Calculated properties

ZnThN2 [Pnma] by r2SCAN → mean atomic volume 13.7 A^3/atom
Pb2Y15In15O48 [P1], (100) surface by r2SCAN → E_surf 1.31 J/m2
LaSnAsO [P-3m1] by r2SCAN+rVV10 → modulus of elasticity in shear 45 GPa, E-modulus 109 GPa
CsPb30Se30Br [R-3] by HSEsol → mean atomic volume 28.8 A^3/atom
MgAuScO3 [R-3m] by HSE06 → calculated direct gap E_g^dir 3.10 eV, calculated E_g^SOC 2.84 eV
Li7BaCo10Al12 [Amm2] by r2SCAN → enthalpy of formation -0.35 eV/atom
La2Bi4O8Te [P4/mmm] by r2SCAN+rVV10 → bulk elastic modulus 58 GPa
Pb4Bi5Te5 (101) surface [Imm2] by r2SCAN+rVV10 → E_surf 0.38 J/m2
MnTi2N3 [Cm], neutral N vacancy by r2SCAN → net moment change per monovacancy (ΔM_vac) 1.17 μB
Ta2Pt3Se4S4 [Pbam] by HSE06 → calculated direct gap E_g^dir 1.21 eV
Sr3LaAlNb4SiO14 [P21] by SCAN → enthalpy of formation -3.12 eV/atom
LiGaS2 [Pna21] by r2SCAN → energy of the self-trapped hole level above the valence band maximum 0.89 eV, self-trapping energy E_ST of a hole 0.03 eV
U(HPO3)2 [P-3m1] by the free ion's multiplets → theoretical free-ion effective moment per f ion at 300 K 3.7 μB
YAl(BO3)2 [R-3] by an estimate of Ce³⁺'s light (PBEsol ΔSCF and a learned potential's force constants) → estimated Ce³⁺ Stokes shift 0.19 eV, estimated FWHM of each of the two Ce³⁺ emission bands at 300 K 187 meV
Cu2Te3 (001) surface [C2/m] by r2SCAN+rVV10 → E_surf 0.34 J/m2
PdIn7V7O28(SO4) [P1] by r2SCANh → calculated E_g 2.09 eV
(NH4)6Tl3Mg8RuF27 (001) surface [P1] by r2SCAN → E_surf 0.69 J/m2
alpha-Tb2S3 by GW (G0W0@r2SCAN) (remark: 4f levels left out) → calculated E_g 1.74 eV
TaMo [Pm-3m], (211) surface by r2SCAN → E_surf 3.22 J/m2
Bi3O2SeSI [P4nc] by r2SCAN+rVV10 → magnetic moment per atom 0.00 μB per atom
Mg3(SO4)2(SeO4) [I41/amd] by HSEsol → calculated E_g 6.28 eV
RbBr [Cmcm] by r2SCAN+rVV10 → Wulff shape elongation 1.12, flatness of the crystal's equilibrium form 1.07, relative area of the most exposed facet family in the Wulff construction 50 %, average surface energy γ_avg of the Wulff particle 0.22 J/m2, E_form (5 nm NP) -1.899 eV/atom, sphericity of the Wulff shape 0.92
Bi2CdO4 [P42/mbc] by r2SCAN+rVV10 → enthalpy of formation -1.28 eV/atom
Cu2S [P21] by r2SCAN+rVV10 → modulus of elasticity in shear 29 GPa, E-modulus 81 GPa
Ni4GaSb3 [Pmm2] by r2SCAN → enthalpy of formation -0.26 eV/atom
Zr2W3Re (11-23) surface [R-3m] by r2SCAN → work function 3.98 eV
Ca3Lu2Ge3O12 [Ia-3d] by HSE06 → calculated direct gap E_g^dir 5.16 eV
HfAl2Ge2 [P-3m1], (01-11) surface by r2SCAN → E_surf 0.73 J/m2
Be2Sc2Al4O11 (111) surface [C2/c] by r2SCAN → E_surf 1.67 J/m2
MnO [P42/mnm] by r2SCAN → magnetic moment per atom 0.00 μB per atom
Ti3Cu2ZnGa6 [I4/mmm], (116) surface by RPBE → H adsorption energy (RPBE) -0.26 eV
Zr3W2N6 [R-3m] by r2SCAN → enthalpy of formation -0.99 eV/atom